MS2 predicts that NiO (space group #225) has an a of 4.162 Å. Experiment gives it a = 4.18 Å (NaCl type, phase in directionally solidified NiO-Gd2O3 eutectic, X-ray diffraction). diffusion Monte Carlo predicts that InBr3 (space group C2/m) (on the r2SCAN+rVV10 structure) has a cohesive energy E_coh of 2.67 eV/atom. In the lab, InBr3 (C2/m) shows a cohesive energy of 2.59 eV per atom (heats of formation). RPBE predicts that ZrI3 (space group #59) (remark: it relaxed far from the starting structure) has a volume per atom of 61 Å³ per atom. In the lab, ZrI3 (P63/mcm) shows a volume of 37.78 Å³/atom (diffraction). r²SCANh predicts that NaBO2 (space group #167) has an a of 11.833 Å and a lattice constant c of 6.340 Å. In experiments on NaBO2 (R-3c), a = 11.93, c = 6.46 Å. r²SCAN+D4 predicts that NbFeSb half-Heusler has a bulk modulus B0 of 182 GPa. r²SCAN0 gives PbAlO(BO3) (space group #62) an orientation-averaged shear modulus G of 58.6 GPa, an E (polycrystalline average) of 146 GPa, an aggregate Poisson's ratio of 0.242, an elastic modulus C11 of 97.0 GPa, an elastic modulus C12 of 41.3 GPa and an elastic modulus C13 of 87.7 GPa. MS2 gives ZrSiS (space group #129) a bulk modulus B0 of 138 GPa. As measured, ZrSiS (P4/nmm) has a bulk modulus of 141 GPa (tetragonal PbFCl-type, high-pressure synchrotron XRD). r²SCAN+D3 predicts that jalpaite Ag3CuS2 has an a of 8.133 Å and a lattice constant c of 12.705 Å. As measured, Ag3CuS2 (I41/amd) has a = 8.663, c = 11.743 Å (jalpaite). r²SCANh gives bismuthinite (Bi2S3) a calculated smallest valence-to-conduction band separation at the same k-point of 2.21 eV. As measured, Bi2S3 (Pnma) has a smallest direct gap of 1.7 eV (electrodeposited film). r²SCAN0 predicts that YNiC2 (space group Amm2) has an a of 3.591 Å, a unit-cell parameter b of 4.448 Å and a lattice constant c of 5.989 Å. In the lab, YNiC2 (Amm2) shows a = 3.572, b = 4.507, c = 6.032 Å (single crystal, 320 K, single-crystal X-ray diffraction, on the paper's own axes). SCAN gives Ba4Ag3Ge20 (space group #223) an a of 10.831 Å. Experimentally, it has a = 10.84 Å (diffraction). vdW-DF2 gives K2B4O7 (space group #2) a calculated band gap of 4.5 eV. LAK predicts that defect chalcopyrite ZnGa2Se4 (space group I-4) has a ΔHf of -0.8 eV/atom. r²SCANh predicts that β-Ga2Se3 has a volume per atom of 25 Å³ per atom. In experiments on Ga2Se3 (Cc), the volume is 24.56 Å³/atom (diffraction). PBE0 gives pyrite-type OsS2 (on the r2SCAN structure) a calculated smallest valence-to-conduction band separation at the same k-point of 1.80 eV. LDA predicts that BaMn2P2 (space group I4/mmm) has a magnetization M of 0.5 μB per atom. HSE gives chalcopyrite CdGeP2 a high-frequency dielectric constant of 9.85. When CdGeP2 (I-42d) is measured, the electronic permittivity is 9.85 (chalcopyrite). HSE06+D3 predicts that spinel MnFe2O4 (remark: D3 may have made this false) has an orientation-averaged shear modulus G of 66.5 GPa, an E (polycrystalline average) of 178 GPa, an aggregate Poisson's ratio of 0.337, an elastic modulus C11 of 239 GPa, an elastic modulus C12 of 153 GPa and an elastic modulus C13 of 153 GPa. HSEsol predicts that CaB6 (space group #221) has an elastic modulus C33 of 466 GPa, an elastic modulus C44 of 43.3 GPa and an elastic modulus C66 of 43.3 GPa. r²SCAN+rVV10 predicts that Cs2AgF4 (space group #64) has a volume per atom of 21 Å³ per atom. In experiments on Cs2AgF4 (I4/mmm), the volume is 21.27 Å³/atom (diffraction). r²SCAN, Reuss's bound at 300 K gives Ti2GeC MAX phase (space group P63/mmc) a bulk modulus B0 of 159 GPa. When Ti2GeC (P63/mmc) is measured, the bulk modulus is 211 GPa (MAX phase). SCAN predicts that SmCrO3 (space group #62) has a volume per atom of 11 Å³ per atom. Measurements on SmCrO3 (Pm-3m) find a volume of 11.50 Å³/atom (diffraction). LDA predicts that Sr3Cu2Sc2O5S2 (space group #139) has an a of 4.003 Å and a lattice constant c of 25.224 Å. Experimentally, it has a = 4.07, c = 26.02 Å (powder X-ray diffraction). mTASK predicts that CsSmCdSe3 (space group #63) (on the r2SCAN+rVV10 structure) (remark: 4f levels left out) has a calculated smallest valence-to-conduction band separation at the same k-point of 3.80 eV. When CsSmCdSe3 (Cmcm) is measured, the band gap is 2.47 eV (single crystal, (010) face).